## Co–Ni pair (neutral atoms, isolated), lowest-energy electronic solution found, vs. two non-interacting atoms
scalar-relativistic r2SCAN results
remark: not checked against measurements
V(r = 0.25 Å): 8058.6 eV
V(r = 0.3 Å): 5208.5 eV
V(r = 0.35 Å): 3553.5 eV
V(r = 0.4 Å): 2475.0 eV
V(r = 0.45 Å): 1691.0 eV
V(r = 0.5 Å): 1176.6 eV

## a-InGaZnO4 at a low density of 5.24 g/cm³, O atom (of a hydroxyl; neighbours Ga at 1.96 Å (which has 4 O), Zn at 2.04 Å (5 O), In at 2.52 Å (6 O); H at 0.984 Å; 0.98 Å from the defect) at interstitial H (charge +1; as a hydroxyl; nearest metals Ga at 2.4 Å, Zn at 2.5 Å, In at 2.9 Å, Zn at 2.9 Å and Zn at 3.0 Å)
r2SCAN ΔSCF results
remark: a learned potential made the glass; includes a lasting rearrangement of the glass; without the cell's charged background, about 0.2 eV higher per unit of positive charge
oxygen 1s core-level binding energy minus its mean value in the film without defects: 1.78 eV

## MoOF4 on the (111) surface of molybdenum
RPBE//rev-vdW-DF2 results
remark: the same calculation in rev-vdW-DF2 missed its lab check; some starts fell apart, so it may be short-lived
E_ads (negative if bound): -3.18 eV
formation energy referenced to solid Mo and gas-phase HF, H2O and H2: -4.45 eV

## amorphous In-Zn oxide (In:Zn = 1:3), O atom (neighbours Zn at 1.84 Å (which has 3 O), Zn at 2.01 Å (4 O), Zn at 2.08 Å (4 O), Zn at 2.35 Å (5 O); 3.54 Å from the defect) at an O vacancy (charge +2; the missing O was bonded to 1 In and 3 Zn; nearest metals In at 2.1 Å, Zn at 2.3 Å, Zn at 2.7 Å, Zn at 3.1 Å and Zn at 3.2 Å), 1 eV broadening, energy scale calibrated to ZnO's measured peak
LAK with a full core hole on r2SCAN geometries results
remark: not checked against measurements; a learned potential made the glass
O K-edge absorption intensity at the top of peak 1 of 4 (as a cross section): 0.97 Mb
σ_peak (O K-edge, 2nd of 4 peaks): 0.54 Mb
O K-edge absorption cross section at the 3rd of 4 peaks: 0.51 Mb
photoabsorption cross-section σ at O K-edge peak 4 of 4: 0.46 Mb

## 4H-SiC, Si_i defect, 4H polytype, charge -1, spin 1/2, about C1 symmetry, nucleus: Si with 4 C at 1.83 to 1.90 Å, 2.76 Å from the atom with the most spin
PBEsol on HSE06 geometries results
remark: this charge is never the stable one; the isotropic part lacks core polarization
Si-29 contact hyperfine constant: -22.4 MHz
²⁹Si anisotropic hyperfine parameter b (with A∥ = a + 2b): -1.36 MHz

## hydroxylated α-cristobalite SiO2(101) with 4.9 single silanols per nm², etch step (*O)2SiF2 + HF(g) + HF(g) → (*O)SiF3 + *OH + HF(g) (HF breaking the Si-O back bond, with a second HF as the proton's relay; once the site has reacted with 1 HF), lateral cell area of 1.63 nm²
r2SCAN+rVV10 results
remark: not checked against measurements
co-adsorption energy of both molecules before reaction (negative if bound): -1.43 eV
overall reaction energy, separated reactants to separated products: -0.43 eV
best-site net reaction energy including product desorption, relative to the separated reactants: -0.50 eV
final-state energy before desorption, relative to the separated reactants: -0.96 eV
ΔE_des of the gaseous product: 0.53 eV

## clean Si(001)-2×1, reaction SiH3Cl(g) → SiH2Cl* + H* (dissociative adsorption) at the two atoms of one dimer (bare Ge and bare Ge), 2.36 nm² cell
RPBE//r2SCAN+rVV10 results
remark: not checked against measurements
precursor-state adsorption energy before reaction (negative = bound): 0.06 eV
product energy referenced to the separated reactants: -0.89 eV

## L12 LuAl3, (111) single crystal, transport along [10-1], fully diffuse surface scattering (p = 0)
r2SCAN + a Boltzmann size-effect model results
remark: not checked against measurements; its bulk resistivity comes from a calculation that missed its lab check
resistivity of a 5 nm wide square wire at 295 K: 28.1 uOhm cm
resistivity of a 10 nm wide square wire at 295 K: 17.8 uOhm cm
resistivity of a 20 nm wide square wire at 295 K: 12.4 uOhm cm

## amorphous In-Ga-Zn oxide (In:Ga:Zn = 2:1:1), O atom (bonded to 2 In and 2 Zn; 2.87 Å from the defect) at an O vacancy holding two H (charge 0; as two H on metals; the missing O was bonded to 2 In and 2 Zn; nearest metals Zn at 2.0 Å, In at 2.1 Å, In at 2.2 Å, Zn at 2.5 Å and Zn at 3.4 Å)
r²SCAN results
remark: not checked against measurements; a learned potential made the glass; with the core hole its sign may differ
initial-state O 1s core-level binding energy shift relative to the O average in the defect-free film: 0.42 eV
defect-induced initial-state shift in the O 1s binding energy of the same atom: 0.20 eV

## Te–Cs pair (neutral atoms, isolated), lowest electronic state found, unrestricted calculation
scalar-relativistic PBE0 results
remark: unlike r2SCAN's
N_α − N_β at R = 0.6 Å: 3

## clean (111) surface of platinum, reaction Hf(NMe2)4 → C8H23HfN4* + H* (by C-H scission; Hf(NMe2)4 = tetrakis(dimethylamido)hafnium) at a full inhibitor layer of trimethoxy(propyl)silane (bound by Si(nPr)(OMe)3 → SiC6H15O3* + ½ H2; 1.8 per nm²), cell footprint 1.67 nm², gas pressure set to 10 Pa
transition-state theory on r2SCAN+rVV10 results
remark: not checked against measurements; assumes that the H is carried off; with estimated vibrations
lg(r_net / s⁻¹) per site, competing pathways excluded, T = 150 °C: -2.3
lg(r_net / s⁻¹) per site, competing pathways excluded, T = 250 °C: -3.0
lg(r_net / s⁻¹) per site, competing pathways excluded, T = 350 °C: -3.5

## gas-phase reaction Al(N(CH3)2)2Br → Al(N(CH3)2)2 + Br
a collision-limit estimate on ωB97M-V//PBE0-D3(BJ) with Lindemann falloff results
remark: not checked against measurements
log k upper limit (base 10, k in s⁻¹) at 300 °C and 100 Pa N2: -23.5

## gas-phase dissociative electron attachment e⁻ + Hf(NMe2)3 → Hf(NMe2)2 + NMe2⁻
PBE0-D3(BJ)//ωB97X-D3(BJ) results
remark: not checked against measurements
minimum energy thermochemically required for the reaction at 0 K: 3.35 eV

## β-Si3N4(0001) with 6.0 F and 6.0 NH per nm², O atom (in C4H12HfO4; bonded to C and Hf; one of 2 alike) of reacted Hf(OMe)4 (turned into C4H12FHfO4 (with F from the slab, on Si)), areal coverage of 0.67 per square nanometer
HSE06 ΔSCF on r2SCAN+rVV10 geometries results
remark: not checked against measurements; other products may be lower
O 1s core-electron binding energy shift (ΔCEBE) relative to O bonded to both C and Hf in gas-phase tetramethoxyhafnium: -0.71 eV

## gas-phase dissociative electron attachment e⁻ + InMeCl2 → InMeCl + Cl⁻
ωB97M-V//ωB97X-D3(BJ) results
remark: not checked against measurements
minimum energy thermochemically required for the reaction at 0 K: 0.39 eV

## gaseous IrH3, name: iridium trihydride
ωB97M-V//ωB97X-D3(BJ) results
ground-state multiplicity: 1

## reaction 3 PtSi(s) + Pt(CH3)2(CO)2(g) → 2 Pt2Si(s) + SiO2(s) + 5/2 C(s) + 3/2 CH4(g)
rev-vdW-DF2 results
remark: this method missed its lab check, putting depositions too far uphill
ΔE_elec of reaction: -7.84 eV
Gibbs reaction energy at 200 °C, all gases at 1 bar each: -7.34 eV
Gibbs reaction energy at 300 °C, all gases at 1 bar each: -7.24 eV
Gibbs reaction energy at 400 °C, all gases at 1 bar each: -7.14 eV

## zinc-blende InP [F-43m], Si_In defect, q = +1, defect density 1×10²⁰ cm⁻³, without phonon-carrier scattering
r2SCAN + T-matrix and Boltzmann transport results
remark: this method missed its lab check on dopants that give free carriers
lattice thermal conductivity at room temperature with defect scattering from the mass difference only: 35.7 W/m·K

## L12 Cu3Au [Pm-3m]
GGA-PBEsol results
lattice constant a: 3.713 Å
experiment: a = 3.746 Å (polycrystal, X-ray diffraction)

## borophosphosilicate glass with three B and two P to 14 Si (modelled as Si28B6P4O75), one Xe atom, at one cell's bottleneck, centred 1.57 Å from the nearest atom of the undisturbed glass, closest contact Xe to O 2.83 Å, at the transition state
r2SCAN+rVV10 results
remark: the glass is a bond-switching model; a lower path may be missing
Bader atomic charge Q(Xe): 0.07 e
maximum atomic displacement of the glass: 1.34 Å
strain energy stored in the glass: 1.62 eV

## α-AlF3, As_Al defect
r2SCAN with HSE06 band edges results
remark: an unsure finite-size correction; the host's gap may be too narrow
(0/2+) level relative to the valence band maximum: 3.67 eV
(0/2+) level's depth below the conduction band minimum: 6.85 eV
(3-/2-) level relative to the valence band maximum: 9.98 eV
(3-/2-) level's depth below the conduction band minimum: 0.54 eV

## the gas-phase dissociation AlH2(SiH3) → AlH2 + SiH3
CCSD(T)//ωB97X-D3(BJ) results
remark: not checked against measurements
energy required to break the bond at T = 0 K: 2.98 eV

## AlNi [Pm-3m], Co_Ni defect, rich limits from the elemental reference phases or the onset of spontaneous vacancy formation, neglecting secondary compound phases
RPBE on r2SCAN geometries results
remark: not checked against measurements
Co impurity formation energy in the Ni-rich limit, referenced to bulk Co: 0.25 eV
Co impurity formation energy in the Al-rich limit, referenced to bulk Co: -0.79 eV

## the reaction Cu(hfac)(cod)* + H* → Cu(cod)* + Hhfac* on Al-terminated θ-CuAl2(001), Hhfac: hexafluoroacetylacetone (enol), cod: 1,5-cyclooctadiene, hfac: hexafluoroacetylacetonate
harmonic transition-state theory on r2SCAN+rVV10//rev-vdW-DF2 results
remark: the same calculation in rev-vdW-DF2 missed its lab check on barriers; a bond is so stretched that an adsorbate may be little more than its pieces; the barrier may be far too high, as the path may not begin at the reactant's lowest pose; only an estimate, as no saddle converged
log10 k_fwd (s⁻¹ per site, unit coverages) at 200 °C: 7.1
log10 k_fwd (s⁻¹ per site, unit coverages) at 300 °C: 8.0
log10 k_fwd (s⁻¹ per site, unit coverages) at 400 °C: 8.7